Calculated properties

r2SCAN meta-GGA run on delafossite AgInO2 in R-3m finished: volume = 14.8 A^3/atom; vs observed: volume 14.63 Å³/atom (diffraction)